Computed values

Calculations on CuSO4 in Cmcm with SevenNet-0 (machine-learned potential) yield a volume per atom of 11.7 Å^3/atom. In the lab, CuSO4 (Pnma) shows a volume of 11.27 Å³/atom (100 K, diffraction).